[BLYP] tetragonal ordered Hf₀.₅Zr₀.₂₅Ti₀.₂₅O₂ in I4̄, tetragonal: calculated E_g = 3.3 eV
[DFT (LDA)] CsCl-type CuY, (110) face, 9.7 Å thick film: calculated E_g = 0.0 eV; vs observed: bulk CuY (B2 (CsCl type), Pm-3m): band gap = 0 eV (a metal, no gap)
[HSE06@PBE] monoclinic indium monoselenide in C2/m, monoclinic, sheet, thickness 1 layer: calculated E_g = 2.3 eV; vs observed: InSe (R3m): band gap = 1.62 eV (nanostructure, 4 layers, 300 K, Photoluminescence)
[PBE+D3(BJ)] In2GaAs3 in P3m1, (11-20) surface, 4.2 Å film: calculated E_g = 1.6 eV
[PBEsol+D3(BJ)] orthorhombic Cd₃F₂Br₂Cl₂ in Fmmm, orthorhombic: calculated E_g = 2.3 eV
[DFT-PBE] Sr2Cu6P5 in I4/mmm: calculated E_g = 0.0 eV
[DFT-r2SCAN] ordered Hf₀.₅Zr₀.₅O₂, (010) film, ~10 Å thick, indexed on the ordered crystal's axes: calculated E_g = 3.9 eV
[PBE0@PBE] delta-GaSe in P63mc: calculated E_g = 2.2 eV; vs observed: GaSe (P63mc): band gap = 2.3 eV (film, 3 layers, 77 K, scanning tunnelling spectroscopy)
[DFT (LDA)] monoclinic SnBaS₂ in P2₁/c, monoclinic, (010) face, 17.8 Å thick film: calculated E_g = 1.6 eV; vs observed: bulk SnBaS2 (monoclinic, P21/c): band gap = 2.4 eV
[r2SCAN+D3(BJ)] NaLiSe in F-43m: calculated E_g = 3.3 eV
[optB86b-vdW] galena (lead sulfide) in Fm3̄m, cubic, (110) face, 6.3 Å thick film: calculated E_g = 0.0 eV; vs observed: bulk PbS (Fm-3m): band gap = 0.41 eV (powder, diffuse reflectance)
[rev-vdW-DF2] monoclinic ZrNbS₂Te₂ in P2/m, monoclinic, sheet, thickness 1 layer: calculated E_g = 0.0 eV
[HSE06@PBE] rhombohedral ordered In₀.₅Ga₀.₅Se₀.₅Te₀.₅ in R3m, rhombohedral, sheet, number of layers: 3: calculated E_g = 0.7 eV
[DFT-HSE06] rhombohedral ordered In₀.₅Ga₀.₅S₀.₅Se₀.₅ in R3m, rhombohedral, sheet, thickness 1 layer: calculated E_g = 2.8 eV
[WC] C11b tungsten disilicide, (001) face, 11.7 Å thick film: calculated E_g = 0.0 eV; vs observed: WSi2 (hexagonal, P6222): band gap = 0.4 eV (film, from temperature dependence of resistivity, resistivity versus temperature)
[DFT-PBEsol] cubic cesium hexafluorosilicate in Fm3̄m, cubic, (110) face, 6.3 Å thick film: calculated E_g = 6.5 eV
[HSE06@PBE] orthorhombic ordered Ga₀.₈Al₀.₂N in Imm2, orthorhombic: calculated E_g = 3.2 eV; vs observed: Ga0.8Al0.2N (alloy, P63mc): optical gap = 3.88 eV (film, 298 K, n-type, on sapphire, transmission cut-off near 320 nm, optical transmission)
[DFT-PBEsol] NaCl-type cadmium sulfide, (001) face, 16.2 Å thick film (remark: doubtful: the gap is so narrow that the bands may be crossed or inverted): calculated E_g = 0.1 eV; vs observed: bulk CdS (P63mc): band gap = 2.5 eV
[HSE06@PBE] hexagonal boron nitride in P6̄m2, hexagonal: calculated E_g = 5.6 eV; vs observed: optical gap = 6.04 eV (deep-UV cryogenic micro-photoluminescence of the exciton)
[DFT-PBEsol] trigonal ordered Mg₀.₂₅Hg₀.₅Zn₀.₂₅S in P3m1, trigonal: calculated E_g = 0.6 eV
[DFT-HSE06] tetragonal strontium titanate: calculated E_g = 3.4 eV; vs observed: band gap = 3.25 eV (perovskite, single crystal, 8 K, time-gated photoluminescence)
[DFT-r2SCAN] MnZn4Se5 in R3m, (11-20) surface, 8.2 Å film: calculated E_g = 1.7 eV
[MS2] monoclinic PbBaGe₂ in C2/m, monoclinic: calculated E_g = 0.0 eV
[DFT (LDA)] tetragonal lithium hexafluoroplatinate(IV) in P4₂/mnm, tetragonal, (001) face, 18.3 Å thick film: calculated E_g = 2.3 eV
[DFT-PBE] orthorhombic AlGaNAs in P222₁, orthorhombic: calculated E_g = 0.0 eV
[DFT-PBEsol] rhombohedral TlSbPBr in R3m, rhombohedral: calculated E_g = 0.0 eV
[r2SCAN+rVV10] monoclinic ordered Hf₀.₅Zr₀.₅S₂ in P2₁/m, monoclinic, sheet, thickness 1 layer: calculated E_g = 1.4 eV
[DFT-PBEsol] monoclinic ordered Hf₀.₅Ti₀.₅O₂ in P2/c, monoclinic: calculated E_g = 2.8 eV; vs observed: Hf0.5Ti0.5O2 (orthorhombic, Pbcn): optical gap = 3.42 eV (film, annealed, indirect allowed transition, XPS Hf:Ti 0.38:0.62, optical absorption)
[HSE06@PBE] SnGeO4 in I41/a, (001) surface, 8.0 Å film: calculated E_g = 3.0 eV
[HSE06@PBE] monoclinic Na₃HF₂ in C2/m, monoclinic, (100) face, 10.0 Å thick film: calculated E_g = 4.5 eV
[TASK] cubic spinel zinc gallate: calculated E_g = 4.2 eV
[DFT-r2SCAN] cubic hafnium germanate in F4̄3m, cubic: calculated E_g = 5.1 eV